DFT results

Hg4ZnS5 [I-4m2]
functional: PET-MAD-S 1.6 (machine-learned potential)
remark: without LO-TO splitting
highest zone-center phonon frequency: 278 cm⁻¹

monoclinic Rb₂SrBaBr₆ [P2₁/c, #14]
functional: SevenNet-0 (machine-learned potential)
remark: without LO-TO splitting
highest zone-center phonon frequency: 131 cm⁻¹

monoclinic RuNi₃Si₄ [Pm, #6]
functional: MACE-MPA-0 (machine-learned potential)
remark: without LO-TO splitting
highest zone-center phonon frequency: 384 cm⁻¹

monoclinic ScAlO₃ [C2/m, #12]
functional: MACE-MPA-0 (machine-learned potential)
remark: without LO-TO splitting
highest zone-center phonon frequency: 742 cm⁻¹

HfZrO4 [P-4m2], +1.2% biaxial strain in the (001) plane
functional: PBE
remark: without LO-TO splitting
highest zone-center phonon frequency: 618 cm⁻¹

HfPtSe₄, free-standing 2D crystal
functional: PET-OMat-S (machine-learned potential)
remark: without LO-TO splitting
highest zone-center phonon frequency: 220 cm⁻¹

hexagonal Ta₂AsP [P-6m2, #187], +2% uniaxial strain along [11-20]
functional: PBEsol
remark: without LO-TO splitting
highest zone-center phonon frequency: 377 cm⁻¹

Ge3Si [P-4m2], -1.5% uniaxial strain along [100]
functional: PET-OMat-S (machine-learned potential)
remark: without LO-TO splitting
highest zone-center phonon frequency: 387 cm⁻¹

ZnHgI4 [P-4m2], +1.2% biaxial strain in the (001) plane
functional: PET-OMat-S+D3(BJ) (machine-learned potential)
remark: without LO-TO splitting
highest zone-center phonon frequency: 191 cm⁻¹

cubic Na₂Cd₃Te₄ [P-43m, #215]
functional: AM05
remark: without LO-TO splitting
highest zone-center phonon frequency: 234 cm⁻¹

KNa2PS4 [I-42m]
functional: LDA
remark: without LO-TO splitting
highest zone-center phonon frequency: 535 cm⁻¹

cubic Na₂PtH₆ [Fm-3m, #225]
functional: PBEsol
remark: without LO-TO splitting
highest zone-center phonon frequency: 2115 cm⁻¹

rhombohedral Ge₃Si₇ [R3m, #160]
functional: GFN1-xTB (tight binding)
remark: without LO-TO splitting
highest zone-center phonon frequency: 438 cm⁻¹
experimental value: Ge3Si7 (alloy, Fd-3m): highest zone-centre phonon = 499 cm⁻¹ (film, Raman)

trigonal NiZnSn₂ [P-3m1, #164]
functional: PBEsol
remark: without LO-TO splitting
highest zone-center phonon frequency: 235 cm⁻¹

trigonal Ba₄AlGa₃Si₄H₄ [P3m1, #156]
functional: MACE-MPA-0 (machine-learned potential)
remark: without LO-TO splitting
highest zone-center phonon frequency: 1212 cm⁻¹

strontiofluorite (SrF₂)
functional: PBEsol
remark: without LO-TO splitting
highest zone-center phonon frequency: 287 cm⁻¹
experimental value: highest zone-centre phonon = 383 cm⁻¹ (fluorite, 300 K)

Cu2BrI [Pmc21]
functional: PBE
remark: without LO-TO splitting
highest zone-center phonon frequency: 151 cm⁻¹

orthorhombic SiGe [Pmm2, #25], +0.8% biaxial strain in the (001) plane
functional: GFN1-xTB (tight binding)
remark: without LO-TO splitting
highest zone-center phonon frequency: 397 cm⁻¹
experimental value: Si0.5Ge0.5 (diamond-type random alloy, Fd-3m): highest zone-centre phonon = 490 cm⁻¹ (film, 300 K, Raman scattering)

RbLiH2 [P4/mmm]
functional: PBE
remark: without LO-TO splitting
highest zone-center phonon frequency: 890 cm⁻¹

hexagonal AuZn [P6₃/mmc, #194]
functional: PBE
remark: without LO-TO splitting
highest zone-center phonon frequency: 178 cm⁻¹

zinc-blende AlP [F-43m, #216], -3% uniaxial strain along [110]
functional: PBEsol
remark: without LO-TO splitting
highest zone-center phonon frequency: 447 cm⁻¹
experimental value: unstrained AlP (zincblende, F-43m): zone-centre TO phonon = 54.62 meV (300 K)

trigonal HgZn₂SeTe₂ [P3m1, #156]
functional: PET-OMAD-S (machine-learned potential)
remark: without LO-TO splitting
highest zone-center phonon frequency: 214 cm⁻¹

hcp Ir [P6₃/mmc, #194], -2% biaxial strain in the (0001) plane
functional: PBE
remark: without LO-TO splitting
highest zone-center phonon frequency: 188 cm⁻¹

cubic PbTiO₃
functional: PBE
remark: without LO-TO splitting
highest zone-center phonon frequency: 460 cm⁻¹
experimental value: PbTiO3 (tetragonal, P4mm): highest zone-centre phonon = 794 cm⁻¹ (single crystal, A1(LO3) mode, Raman)